Computed values

Ca1 F2 (Fm-3m), -0.5% [001] uniaxial strain / PBE (remark: without LO-TO splitting) / maximum zone-center phonon frequency (no LO-TO splitting) 312 1/cm; vs expt.: unstrained Ca1 F2 (fluorite, Fm-3m): highest zone-centre phonon 320 cm⁻¹ (Raman spectroscopy)
wurtzite GaN (P63mc), -1.2% biaxial strain in the (11-20) plane / PBE (remark: without LO-TO splitting) / maximum zone-center phonon frequency (no LO-TO splitting) 671 1/cm; vs expt.: unstrained GaN (P63mc): highest zone-centre phonon 692 cm⁻¹ (300 K, inelastic x-ray scattering)